Simulation summary

monoclinic zirconia in P21/c, monoclinic (under biaxial strain of +0.8% in the (010) plane) was studied in DFT-PBEsol, where its lattice constant a equals 5.169 Å, its lattice constant b equals 5.177 Å, its lattice constant c equals 5.338 Å, its density equals 5.811 g/cm³, its mean distance to the nearest neighbour equals 2.080 Å and its shortest distance from Zr to its first shell of neighbours equals 2.044 Å. In experiments on ZrO2 (P21/c), a = 5.151, b = 5.212, c = 5.317 Å (high-resolution neutron powder diffraction, on the paper's own axes). In experiments on unstrained ZrO2 (monoclinic baddeleyite, P21/c), the density is 5850 kg/m³ (298 K). iron selenide in Cmme, orthorhombic was studied in rev-vdW-DF2, where its lattice constant a equals 5.085 Å, its lattice constant b equals 5.177 Å, its lattice constant c equals 5.574 Å, its density equals 6.103 g/cm³ and its mean distance to the nearest neighbour equals 2.331 Å. In experiments on it, a = 5.309, b = 5.331, c = 5.487 Å (50 K, neutron powder diffraction, on the paper's own axes). In experiments on FeSe (P4/nmm), the density is 6.7 g/cm³ (300 K). ordered Zr0.5Ti0.5O2 in P21212, orthorhombic (under biaxial strain of -0.5% in the (010) plane) was studied in DFT-PBE, where its lattice constant a equals 4.742 Å, its lattice constant b equals 5.155 Å, its lattice constant c equals 5.675 Å, its density equals 4.862 g/cm³, its mean distance to the nearest neighbour equals 1.965 Å and its shortest distance from Zr to its first shell of neighbours equals 2.033 Å. As measured, unstrained Zr0.5Ti0.5O2 (orthorhombic, Pbcn) has a density of 5.15 g/cm³ (theoretical density from unit cell). full-Heusler MnNi2Al was studied in DFT-PBEsol, where its lattice constant a equals 5.711 Å, its density equals 7.105 g/cm³ and its mean distance to the nearest neighbour equals 2.473 Å. Experiment gives it a = 5.818 Å (powder, X-ray diffraction). ferroelectric LiNbO3 in R3c was studied in DFT-PBE, where its lattice constant a equals 5.186 Å, its lattice constant c equals 14.00 Å, its density equals 4.517 g/cm³, its mean distance to the nearest neighbour equals 1.924 Å, its shortest distance from Li to its first shell of neighbours equals 2.081 Å and its longest distance from Li to its first shell of neighbours equals 2.264 Å. In the lab, it shows a = 5.148, c = 13.863 Å (single crystal, congruent composition) and a density of 4.63 g/cm³ (single crystal). Sc2S2Se in I-4m2, tetragonal (under 3 GPa) was studied in DFT (LDA), where its lattice constant a equals 3.715 Å, its lattice constant c equals 15.90 Å, its density equals 3.525 g/cm³, its mean distance to the nearest neighbour equals 2.449 Å, its shortest distance from Se to its first shell of neighbours equals 2.627 Å and its longest distance from Se to its first shell of neighbours equals 2.627 Å. Within DFT-PBE, rutile magnesium fluoride (under biaxial strain of +1% in the (001) plane) is found to have a lattice constant a of 4.731 Å, a lattice constant c of 3.066 Å, a density of 3.015 g/cm³, a mean distance to the nearest neighbour of 2.019 Å, a shortest distance from Mg to its first shell of neighbours of 2.019 Å and a longest distance from Mg to its first shell of neighbours of 2.031 Å. Experimentally, unstrained MgF2 (C4 (rutile) type, P42/mnm) has a = 4.65, c = 3.07 Å. Experimentally, unstrained MgF2 (sellaite, P42/mnm) has a density of 3.1 g/cm³. Within PBE+U, EuIr4B4 in P42/n, tetragonal is found to have a lattice constant a of 7.722 Å and a lattice constant c of 3.975 Å. As measured, it has a = 7.622, c = 3.977 Å (diffraction). BaPb2As2O8 in P1, triclinic (under biaxial strain of +2% in the (010) plane) was studied in DFT-PBEsol, where its lattice constant a equals 5.717 Å, its lattice constant b equals 5.726 Å, its lattice constant c equals 7.768 Å, its density equals 6.829 g/cm³, its mean distance to the nearest neighbour equals 1.888 Å and its shortest distance from Pb to its first shell of neighbours equals 2.299 Å. Within DFT-PBEsol, VMo3C2 in Pc (-1% biaxial strain in the (001) plane) is found to have a lattice constant a of 4.604 Å, a lattice constant b of 5.887 Å, a lattice constant c of 5.175 Å, a density of 8.590 g/cm³, a mean distance to the nearest neighbour of 2.046 Å and a shortest distance from Mo to its first shell of neighbours of 2.065 Å. Within DFT-PBEsol, chalcopyrite magnesium silicon nitride in I-42d, tetragonal is found to have a lattice constant a of 4.609 Å, a lattice constant c of 7.993 Å, a density of 3.146 g/cm³ and a mean distance to the nearest neighbour of 1.840 Å. In the lab, MgSiN2 (Pna21) shows a density of 3140 kg/m³ (ceramic, 300 K). TiNbRu2 in Pmma, orthorhombic was studied in DFT-PBE, where its lattice constant a equals 4.423 Å, its lattice constant b equals 3.079 Å, its lattice constant c equals 8.973 Å, its density equals 9.319 g/cm³, its mean distance to the nearest neighbour equals 2.646 Å and its shortest distance from Ru to its first shell of neighbours equals 2.618 Å. Within DFT-PBE, ScGa2AlO6 in R3, rhombohedral (-0.5% [11-20] uniaxial strain) is found to have a lattice constant a of 5.095 Å, a lattice constant c of 13.60 Å, a density of 5.029 g/cm³, a mean distance to the nearest neighbour of 1.938 Å, a shortest distance from O to its first shell of neighbours of 1.901 Å and a longest distance from O to its first shell of neighbours of 2.209 Å. ordered Zr0.5Ti0.5H in Pmm2, orthorhombic was studied in DFT-PBE, where its lattice constant a equals 3.088 Å, its lattice constant b equals 3.113 Å, its lattice constant c equals 14.42 Å, its density equals 5.071 g/cm³ and its mean distance to the nearest neighbour equals 1.939 Å. Ta3Co8Al in C2/m, monoclinic (under 1.5 GPa) was studied in DFT-PBE, where its lattice constant a equals 8.791 Å, its lattice constant b equals 5.332 Å, its lattice constant c equals 6.776 Å, its density equals 11.78 g/cm³, its mean distance to the nearest neighbour equals 2.476 Å and its shortest distance from Ta to its first shell of neighbours equals 2.511 Å. ordered Ni2Ge0.75Si0.25 in Pmm2, orthorhombic was studied in DFT (r2SCAN), where its lattice constant a equals 3.956 Å, its lattice constant b equals 5.011 Å, its lattice constant c equals 6.843 Å, its density equals 8.759 g/cm³ and its mean distance to the nearest neighbour equals 2.342 Å. Within DFT (r2SCAN), ε-niobium nitride is found to have a lattice constant a of 2.991 Å, a lattice constant c of 11.18 Å, a density of 8.199 g/cm³ and a mean distance to the nearest neighbour of 2.211 Å. Measurements on NbN (P63/mmc) find a = 2.959, c = 11.271 Å (ε, hexagonal). Measurements on NbN (δ, cubic, B1 (rock-salt), Fm-3m) find a density of 8.47 g/cm³ (calculated from X-ray lattice constants). Within DFT (LDA), sodium bismuth sulfide in I41/amd, tetragonal is found to have a lattice constant a of 5.576 Å, a lattice constant c of 11.44 Å, a density of 5.530 g/cm³, a mean distance to the nearest neighbour of 2.783 Å, a shortest distance from S to its first shell of neighbours of 2.781 Å and a longest distance from S to its first shell of neighbours of 2.938 Å. Ti7CN6 in R-3m, rhombohedral (+2.4% [0001] uniaxial strain) was studied in DFT-PBE, where its lattice constant a equals 2.996 Å, its lattice constant c equals 52.92 Å, its density equals 5.220 g/cm³, its mean distance to the nearest neighbour equals 2.134 Å, its shortest distance from N to its first shell of neighbours equals 2.132 Å and its longest distance from N to its first shell of neighbours equals 2.169 Å. Within DFT-PBEsol, Cu2CdSnO4 in C2/m (-2% biaxial strain in the (001) plane) is found to have a lattice constant a of 11.57 Å, a lattice constant b of 3.177 Å, a lattice constant c of 5.965 Å, a density of 6.454 g/cm³, a mean distance to the nearest neighbour of 1.905 Å and a shortest distance from Cu to its first shell of neighbours of 1.823 Å. h-BN in P63/mmc was studied in rev-vdW-DF2, where its lattice constant a equals 2.511 Å, its lattice constant c equals 6.564 Å, its density equals 2.299 g/cm³ and its mean distance to the nearest neighbour equals 1.450 Å. In the lab, it shows a = 2.504, c = 6.66 Å and a density of 2.2 g/cm³ (hexagonal). Within PBE+D3(BJ), ScTaSe2Te2 in P3m1, trigonal (+2% [11-20] uniaxial strain) is found to have a lattice constant a of 3.545 Å, a lattice constant c of 13.52 Å, a density of 7.101 g/cm³, a mean distance to the nearest neighbour of 2.694 Å, a shortest distance from Sc to its first shell of neighbours of 2.570 Å and a longest distance from Sc to its first shell of neighbours of 2.575 Å. Within r²SCAN+D3(BJ), GaN5O14 in I-4, tetragonal (under biaxial strain of +3% in the (001) plane) is found to have a lattice constant a of 9.463 Å, a lattice constant c of 5.616 Å, a density of 2.402 g/cm³, a mean distance to the nearest neighbour of 1.267 Å, a shortest distance from Ga to its first shell of neighbours of 1.877 Å and a longest distance from Ga to its first shell of neighbours of 1.877 Å. In experiments on unstrained GaN5O14 (I-4), a = 9.277, c = 6.115 Å (single crystal, 298 K, single-crystal X-ray diffraction). ordered Ta0.25Nb0.75S2 in P2/m, monoclinic (under biaxial strain of -1% in the (001) plane) was studied in PBE+D3(BJ), where its lattice constant a equals 5.697 Å, its lattice constant b equals 3.292 Å, its lattice constant c equals 12.07 Å, its density equals 5.320 g/cm³, its mean distance to the nearest neighbour equals 2.459 Å and its shortest distance from S to its first shell of neighbours equals 2.454 Å. Within DFT-PBEsol, Nb3MoO8 in C222 (+0.75% uniaxial strain along [001]) is found to have a lattice constant a of 5.626 Å, a lattice constant b of 8.569 Å, a lattice constant c of 5.707 Å, a density of 6.068 g/cm³, a mean distance to the nearest neighbour of 1.984 Å and a shortest distance from O to its first shell of neighbours of 1.944 Å. Cd4SSeTe2 in R3m, rhombohedral was studied in DFT-PBE, where its lattice constant a equals 4.486 Å, its lattice constant c equals 43.99 Å, its density equals 5.301 g/cm³, its mean distance to the nearest neighbour equals 2.702 Å, its shortest distance from Te to its first shell of neighbours equals 2.812 Å and its longest distance from Te to its first shell of neighbours equals 2.860 Å. ordered HgS0.5Te0.5 in P3m1, trigonal (under biaxial strain of +1% in the (0001) plane) was studied in DFT (r2SCAN), where its lattice constant a equals 4.473 Å, its lattice constant c equals 14.35 Å, its density equals 7.489 g/cm³, its mean distance to the nearest neighbour equals 2.671 Å, its shortest distance from Te to its first shell of neighbours equals 2.802 Å and its longest distance from Te to its first shell of neighbours equals 2.847 Å. Ga2B3N3P2 in Cm, monoclinic (under 5 GPa) was studied in DFT-PBE, where its lattice constant a equals 9.798 Å, its lattice constant b equals 3.083 Å, its lattice constant c equals 7.539 Å, its density equals 4.491 g/cm³, its mean distance to the nearest neighbour equals 1.718 Å and its shortest distance from N to its first shell of neighbours equals 1.514 Å. B2 LuAu in Pm-3m (-2% biaxial strain in the (111) plane) was studied in DFT (r2SCAN), where its lattice constant a equals 3.486 Å, its density equals 14.60 g/cm³, its mean distance to the nearest neighbour equals 2.991 Å, its shortest distance from Au to its first shell of neighbours equals 2.991 Å, its longest distance from Au to its first shell of neighbours equals 3.100 Å and its strain normal to the (111) plane equals 2.022 %. Experimentally, unstrained LuAu (CsCl type, Pm-3m) has a = 3.495 Å (298 K). Within PBE+D3(BJ), HfSnSe4 in P-3m1, trigonal is found to have a lattice constant a of 3.775 Å, a lattice constant c of 12.19 Å, a density of 6.771 g/cm³ and a mean distance to the nearest neighbour of 2.697 Å. Within DFT-PBEsol, Ag5PS4I2 in Amm2, orthorhombic is found to have a lattice constant a of 7.435 Å, a lattice constant b of 11.21 Å, a lattice constant c of 6.619 Å, a density of 5.735 g/cm³, a mean distance to the nearest neighbour of 2.365 Å and a shortest distance from I to its first shell of neighbours of 2.803 Å. Within PBE+U, Cs2Cr2P2O7 in Imm2, orthorhombic is found to have a lattice constant a of 5.368 Å, a lattice constant b of 10.61 Å and a lattice constant c of 9.384 Å.